In the lab, NaH (Fm-3m) shows a = 4.89 Å (rock salt). Within RPBE, NaH [Fm-3m] is found to have a length of lattice vector a of 4.927 Å. Experimentally, Li2In2SiSe6 (Cc) has a volume of 25.07 Å³/atom (296 K, diffraction). Within vdW-DF2, Li₂In₂SiSe₆ [Cc] is found to have a mean atomic volume of 28.1 Å3/atom. Within RPBE, bismuthinite (Bi₂S₃) [Pnma] (remark: it relaxed far from the starting structure; of the electrons alone, at long wavelengths) is found to have an index of refraction (n) of 2.69 and a n_max − n_min of 1.23. Experiment gives Tl2Hg3S4 (C2/c) an optical gap of 2.05 eV (at an unstated temperature). Tl₂Hg₃S₄ [C2/c] (geometry from r2SCAN plus rVV10 nonlocal correlation) was studied in LC-ωPBE, where its theoretical bandgap energy equals 6.63 eV. Within r2SCAN meta-GGA, Pd₂Al [Pnma] is found to have a mean atomic volume of 14.5 Å3/atom. In experiments on HgSe (F-43m), the band gap is 0.0 eV (zero-gap material). Within HISS, zincblende HgSe (geometry from r2SCAN plus rVV10 nonlocal correlation) is found to have a theoretical direct gap E_g^dir of 0.13 eV. As measured, NaNO2 (Imm2) has a highest zone-centre phonon of 1327 cm⁻¹ (powder, Raman). ferroelectric NaNO₂ was studied in optB86b-vdW (remark: without LO-TO splitting), where its highest Γ-point phonon frequency equals 1309 cm-1. Experimentally, K2Te (Fm-3m) has a = 8.17 Å (cF12). Within revPBE+D3, K2Te [Fm-3m] is found to have a length of lattice vector a of 8.100 Å. In experiments on CaMn2O4 (Pbcm), a = 3.159, b = 9.996, c = 9.678 Å (300 K, diffraction, on the paper's own axes). Within HSEsol, CaMn₂O₄ [Pbcm] is found to have a length of lattice vector a of 3.128 Å, a unit-cell parameter b of 9.870 Å and a unit cell dimension c of 9.581 Å. Measurements on RbF (Fm-3m) find a static permittivity of 6.5 (table mostly at 300 K). Within B3LYP, B1 RbF is found to have a static dielectric constant of 6.9. Within HSE06 hybrid DFT, BaZnOS [Cmcm] is found to have a theoretical direct gap E_g^dir of 3.63 eV. In experiments on MnF2 (P42/mnm), the bulk modulus is 86 GPa. rutile MnF₂ [P4₂/mnm] was studied in HSE06 hybrid DFT, where its compression modulus equals 91 GPa.